According to r2SCAN, rhombohedral yttrium orthoscandate (R3c, no. 161) has a volume per atom of 12.8 Å³ per atom. According to AM05, cubic Cu1 Hf1 Mo1 Ti1 (F-43m, no. 216) has a volume per atom of 15.8 Å³ per atom. According to LDA, tetragonal Ag1 Ga1 Mg2 Se4 (I-42m, no. 121) has a volume per atom of 24.8 Å³ per atom. In the lab, SnSe2 (P-3m1) shows a volume of 25.64 Å³/atom (diffraction). According to HISS, SnSe2 (Pbcn) has a volume per atom of 25.7 Å³ per atom. At the PET-OMat-S (machine-learned potential) level, LuCoIrGe2 (I-4m2) (-1.5% biaxial strain in the (001) plane) shows a volume per atom of 16.3 Å³ per atom. At the LDA level, Sc5YN6 (P2/m) shows a volume per atom of 11.4 Å³ per atom. At the r2SCAN level, Ba2CuPtGe6 (Amm2) shows a volume per atom of 21.4 Å³ per atom. At the PET-OMat-S (machine-learned potential) level, rhombohedral S1 Se1 Sr2 (R-3m, no. 166) shows a volume per atom of 29.6 Å³ per atom. At the N12 level, In4GeS3 (I4/mmm) shows a volume per atom of 21.7 Å³ per atom. According to PET-MAD-S 1.6 (machine-learned potential), trigonal Be1 H1 Sb1 Sr1 (P3m1, no. 156) (-1.5% uniaxial strain along [0001]) has a volume per atom of 19.0 Å³ per atom. According to MS-B86bl, rhombohedral Al6 Si5 (R-3c, no. 167) has a volume per atom of 19.4 Å³ per atom. According to rVV10, orthorhombic Mo1 Nb1 S8 Ta2 (Pmm2, no. 25) has a volume per atom of 19.8 Å³ per atom. According to r2SCAN, tetragonal Au5 Ge1 Sb1 (P4/mmm, no. 123) has a volume per atom of 19.5 Å³ per atom. Experiment gives unstrained CaSiO3 (P-1) a volume of 13.23 Å³/atom (diffraction). According to r2SCAN, cubic monocalcium silicate perovskite (+1% uniaxial strain along [001]) has a volume per atom of 9.1 Å³ per atom. According to PBEsol, trigonal Al1 N2 W1 (P3m1, no. 156) has a volume per atom of 11.0 Å³ per atom. At the PET-OMat-S (machine-learned potential) level, Y2AlN3 (Immm) shows a volume per atom of 12.9 Å³ per atom.